formula; space group; case; method; remark; volume [Å³/atom]; expt.
Zn4SeS3; P-43m; at 10 GPa; PBE+U; -; 19; -
MgZnO2 (magnesium zinc oxide); R-3m; +1% uniaxial strain along [11-20]; MACE-MPA-0 (machine-learned potential); -; 10; -
LaBiLu2O6 (lanthanum bismuth lutetium oxide); Pm; -; CHGNet 0.3.0 (machine-learned potential); -; 15; -
Ge3Si3N8; P-6; +2% biaxial strain in the (0001) plane; PBEsol; -; 12; -
BaSrHfTiO6; F-43m; -; r2SCAN; -; 13; -
Li2Cu intermetallic; R3m; -; PW91; -; 14; -
pyrite-type PtP2; Pa-3; -; PET-MAD-S 1.6 (machine-learned potential); -; 16; volume 15.40 Å³/atom (diffraction)
GeSi2N4; Pm; -; PET-OMAD-S (machine-learned potential); -; 11; -
AgLiTa2O6 (silver lithium tantalum oxide); Cmmm; -; PET-OMat-S+D3(BJ) (machine-learned potential); -; 12; -
MnFePtPd intermetallic; P4mm; -; PBEsol; not the ground state; 14; -
MgZnSiO4; C2/m; -1% uniaxial strain along [010]; r2SCAN; -; 10; -
GaAlAsSb; R3m; -; LDA; -; 25; -
CoNiGeSi; Pmm2; -; r2SCAN; -; 12; -
Pd5CoSi2Ge; Amm2; -1% uniaxial strain along [100]; PET-OMat-S (machine-learned potential); -; 14; -
rock-salt GaP; -; -; PBE; -; 17; GaP (F-43m): volume 20.24 Å³/atom (diffraction)
InSe (indium selenide); I4/mcm; -; PET-OMAD-S (machine-learned potential); -; 26; -
CoFe; C2/c; -; PBE; -; 11; CoFe (Pm-3m): volume 11.66 Å³/atom (diffraction)
InGaSb2 (indium gallium antimonide); P3m1; -; PBEsol; -; 31; -
CrTiCN; Cm; -; MACE-MPA-0 (machine-learned potential); -; 9; -
Si7C; P-43m; +3% uniaxial strain along [001]; PET-OMAD-S (machine-learned potential); -; 17; -
rock-salt CdTe; -; -; PBEsol; -; 27; CdTe (F-43m): volume 34.01 Å³/atom (diffraction)
Rh3PtNi2Al6 intermetallic; P4mm; -1.5% biaxial strain in the (001) plane; r2SCAN; -; 13; -
monoclinic WP2; -; +1% uniaxial strain along [001]; PBEsol; -; 15; unstrained WP2 (C2/m): volume 14.60 Å³/atom (diffraction)
InGa2P3 (indium gallium phosphide); Cmc21; -1% uniaxial strain along [100]; PET-OMAD-S (machine-learned potential); -; 22; -